Simulation summary

Task: estimate the GGA-PBEsol result for ordered Al1.5Ga0.5O3 (No. 7) (under uniaxial strain of +2% in the [010] direction, other dimensions fixed).
Answer: calculated VBM–CBM gap 4.16 eV
Measurements on Al1.5Ga0.5O3 (alloy, R-3c) find a band gap of 7.88 eV (film, XPS energy-loss onset).

Q: What does GGA-PBEsol give for VCo3Ga4 (P4/mmm)?
A: The c33 is 226.0 GPa, the c44 is 127.2 GPa, the Poisson's ratio (Voigt–Reuss–Hill average) is 0.309, the polycrystalline P-wave velocity is 5.832 km s⁻¹, the v_t (polycrystal) is 3.063 km s⁻¹ and the θ_D from elastic constants is 445.5 K.

Q: What does r²SCAN give for LiNbO3-type MgTiO3 (No. 161) (-1.5% axial strain in the [0001] direction)?
A: The calculated VBM–CBM gap is 3.85 eV.
When unstrained MgTiO3 (geikielite, R-3) is measured, the band gap is 3.7 eV.

Task: estimate the GGA-PBEsol result for Ca2SrBr6 (No. 189) (remark: doubtful: the cell is unstable against strain in DFT).
Answer: c11 21.41 GPa, c12 70.24 GPa, c13 27.20 GPa, c33 46.07 GPa and c44 19.46 GPa

Q: What does GGA-PBEsol give for ordered Si0.4375Ge0.5625 (No. 156) (+2.4% axial strain in the [0001] direction)?
A: The strain energy per atom is 6.638 meV per atom and the stress along the uniaxial loading direction (positive for tension) is 4.083 GPa.

Task: estimate the LAK result for LiCu3 (No. 221) (remark: doubtful).
Answer: mean Fermi velocity ⟨v_F⟩ 7.975 10⁵ m/s

Q: What does PBEsol0 give for Sc2O2S (No. 164)?
A: The calculated E_g^dir is 4.572 eV.

Q: What does PET-OMAD-S (machine-learned potential) give for TaNb2N3 (Amm2)?
A: The volume per atom is 10.7 A^3/atom.

Q: What does SevenNet-l3i5 (machine-learned potential) give for CaYZn (No. 107)?
A: The c44 is 15.70 GPa, the Poisson's ratio (Voigt–Reuss–Hill average) is 0.281, the polycrystalline P-wave velocity is 3.664 km s⁻¹, the v_t (polycrystal) is 2.022 km s⁻¹ and the θ_D from elastic constants is 220.0 K.

Q: What does SG4 give for InGeS3 (No. 12) (remark: doubtful: it includes the strain energy of another functional's geometry)?
A: The ΔE_f is -0.32 eV/atom.

Q: What does HSE06 give for InB3Sb2As2 (No. 38) (remark: without LO-TO splitting)?
A: The highest phonon wavenumber at q = 0 (without LO–TO splitting) is 635 cm⁻¹.

Task: estimate the PBEsol+D3(BJ) result for Cu2HgGeS2Te2 (No. 42).
Answer: ΔE_f -0.15 eV/atom

Q: What does GGA-PBEsol give for In4Bi3P (P-43m)?
A: The ΔE_f is 0.04 eV/atom.

Q: What does r²SCAN give for IrRu (No. 12)?
A: The volume per atom is 13.8 A^3/atom.

Q: What does PET-OMAD-S (machine-learned potential) give for ScVO4 (Cmcm)?
A: The compression modulus is 84 GPa.
Measurements on ScVO4 (zircon, I41/amd) find a bulk modulus of 178 GPa (300 K, high-pressure powder XRD).

Task: estimate the r2SCAN+rVV10+SOC result for Ge4F4I3Br (No. 8).
Answer: volume per atom 24.7 A^3/atom

Task: estimate the PET-OMat-S (machine-learned potential) result for NbSbO5 (No. 85) (remark: without LO-TO splitting).
Answer: highest phonon wavenumber at q = 0 (without LO–TO splitting) 874 cm⁻¹

Q: What does HSE06 give for TaRu3Al2 (P4/mmm)?
A: The electronic density of states near the Fermi level (within about 0.4 eV) is 0.245 states/eV per atom.

Q: What does GFN1-xTB (tight binding) give for Al4NP2As (R3m) (on the lattice of Ga4NP2As) (remark: without LO-TO splitting)?
A: The highest phonon wavenumber at q = 0 (without LO–TO splitting) is 523 cm⁻¹.

Task: estimate the DD-RSH-CAM result for Cs6Au4BrCl (I4/mmm).
Answer: calculated VBM–CBM gap 2.58 eV

Q: What does r2SCAN+D3(BJ) give for CO2 (No. 166) (remark: doubtful: two programs disagree under rVV10)?
A: The volume per atom is 14.1 A^3/atom.
In experiments on CO2 (Pa-3), the volume is 14.82 Å³/atom (150 K, diffraction).

Task: estimate the PET-MAD-S 1.6+D3(BJ) (machine-learned potential) result for MgHgZn2S4 (R3m) (+2.4% biaxial strain in the (0001) plane, other dimensions held).
Answer: lowest q = 0 optical phonon frequency ν_opt (minus sign if imaginary) 30.44 cm⁻¹

Q: What does HSEsol give for MgNbPt2 (No. 123)?
A: The compression modulus is 186 GPa.

Q: What does r2SCAN+D3(BJ)-ATM give for MgCd3S2Se2 (No. 160)?
A: The electron effective mass is 0.15 mₑ.

Q: What does EAM (force field) give for Fe2Co (No. 227)?
A: The volume per atom is 12.3 A^3/atom.

Q: What does r2SCAN+D3(BJ) give for fcc Ir (No. 225) (biaxial ε_∥ = -1.6%, (111) plane)?
A: The volume per atom is 13.7 A^3/atom.
Measurements on unstrained Ir (Fm-3m) find a volume of 14.15 Å³/atom (diffraction).

Task: estimate the evGW0@PBEsol result for K4PtP2S8 (P-1).
Answer: calculated E_g^dir 4.003 eV

Q: What does MS0 give for ordered Sr0.5Ca0.5F2 (No. 141)?
A: The ΔE_f is -4.01 eV/atom.

Q: What does r2SCAN+D3(BJ)-ATM give for Sr2HfO4 (No. 55) (biaxial ε_∥ = +1.5%, (001) plane)?
A: The strain energy per atom is 5.183 meV per atom and the average in-plane stress (tensile positive) is 3.682 GPa.

Q: What does GGA-PBEsol give for SnGe (C2/m) (remark: without LO-TO splitting)?
A: The highest phonon wavenumber at q = 0 (without LO–TO splitting) is 258 cm⁻¹.

Q: What does r²SCAN give for NbW2C2 (No. 166) (remark: without LO-TO splitting)?
A: The highest phonon wavenumber at q = 0 (without LO–TO splitting) is 654 cm⁻¹.

Q: What does GGA-PBEsol give for ScTiAl6 (No. 225)?
A: The electronic density of states near the Fermi level (within about 0.4 eV) is 0.428 states/eV per atom, the G_VRH is 73.34 GPa, the E_Hill is 177.2 GPa, the maximum zone-centre vibrational frequency of the computational cell is 365.8 cm⁻¹, the E_mix (ref. TiAl3 and ScAl3, both Pm-3m) is 4.893 meV per atom and the Poisson's ratio (Voigt–Reuss–Hill average) is 0.208.